Computed values

According to PET-OMat-S (machine-learned potential), the iridium oxide IrO2 (P4_2/mnm, no. 136) (-2% uniaxial deformation along [110]) has a strain energy of 5.660 meV/atom and a uniaxial stress (tension positive) of -8.486 GPa.
At the PBEsol+D3(BJ) level, Na3Sb (Pmm2) (on the lattice of Ag3Sb) shows an average electron speed at the Fermi level of 7.440 10⁵ m/s.
According to EAM (force field), Au (at p = 6 GPa) has an average volume per atom of 16.4 Å³ per atom. In experiments on Au (Fm-3m) at ambient pressure, the volume is 16.88 Å³/atom (293 K, diffraction).
According to Tersoff (force field), ordered Ge0.25Si0.75 (R3m, no. 160) (+1.2% uniaxial deformation along [0001]) has a strain energy of 1.536 meV/atom and a uniaxial stress (tension positive) of 1.973 GPa.